DFT results

Q: What does PBEsol give for Sr2Zn3As2O2 (space group No. 139)?
A: The unit-cell edge length a is 4.061 Å, the unit-cell edge length c is 18.66 Å, the density is 5.972 g cm⁻³ and the average distance from each atom to its closest neighbor is 2.381 Å.
Measurements on Sr2Zn3As2O2 (I4/mmm) find a = 4.095 Å.

Task: estimate the PET-OMat-S (machine-learned potential) result for TlNaI2 (space group No. 123).
Answer: E_form -1.0 eV atom⁻¹

Q: What does PET-MAD-S 1.6 (machine-learned potential) give for WAlN2 (space group No. 156)?
A: The stiffness matrix element C44 is 101.7 GPa.

Q: What does GW (G₀W₀@PBE) give for W2Mo2S5Se3 (space group No. 8) (under +6.75% shear between [001] and [010])?
A: The theoretical Eg is 1.2 eV.

Task: estimate the LDA (VWN) result for V4C (space group No. 221).
Answer: electronic density of states near the Fermi level (within about 0.2 eV) 1.281 states/eV per atom

Task: estimate the GW (G₀W₀@PBEsol) result for 2H-CuGaO2.
Answer: theoretical Eg 2.1 eV
Measurements on CuGaO2 (delafossite) find an optical gap of 3.6 eV (direct absorption edge).

Task: estimate the PET-OMat-S (machine-learned potential) result for Sn2C3Si3 (space group No. 8).
Answer: lowest optical phonon frequency at Γ (imaginary shown as negative) 100.3 cm⁻¹

Q: What does PBE give for La2ZnNbO6 (space group No. 123)?
A: The electronic density of states near the Fermi level (within about 0.2 eV) is 0.388 states/eV per atom.

Task: estimate the RPBE result for C14 Laves phase TiFe2 (space group P63/mmc) (-0.8% biaxial strain in the (0001) plane) (remark: doubtful).
Answer: total magnetic moment per atom 1.0 μB/atom

Task: estimate the PW91 result for Zr3TaAl2C2 (space group No. 156) (ε_[0001] = +1.5%, uniaxial).
Answer: average volume per atom 17 A^3/atom

Task: estimate the PET-MAD-S 1.6 (machine-learned potential) result for AlGaN2 (space group No. 156).
Answer: average volume per atom 11 A^3/atom

Task: estimate the PET-OMAD-S (machine-learned potential) result for layered LiCoO2 (ε_[0001] = +0.5%, uniaxial).
Answer: E(ε) − E(0) 0.125 meV per atom and tension-positive uniaxial stress 1.062 GPa

Q: What does r2SCAN give for Ge2ZrHfO6 (space group No. 25)?
A: The E_form is -2.5 eV atom⁻¹.

Q: What does PBE+U give for Mn2PdCu3O6 (space group No. 5)?
A: The average volume per atom is 12 A^3/atom.

Task: estimate the LDA (VWN) result for RhCoAl2 (space group No. 123).
Answer: total magnetic moment per atom 0.0 μB/atom

Q: What does PBEsol give for Na3AgO (space group Pm-3m) (-2.4% biaxial strain in the (001) plane, other dimensions held) (remark: without LO-TO splitting)?
A: The highest phonon wavenumber at q = 0 (without LO–TO splitting) is 401 cm⁻¹.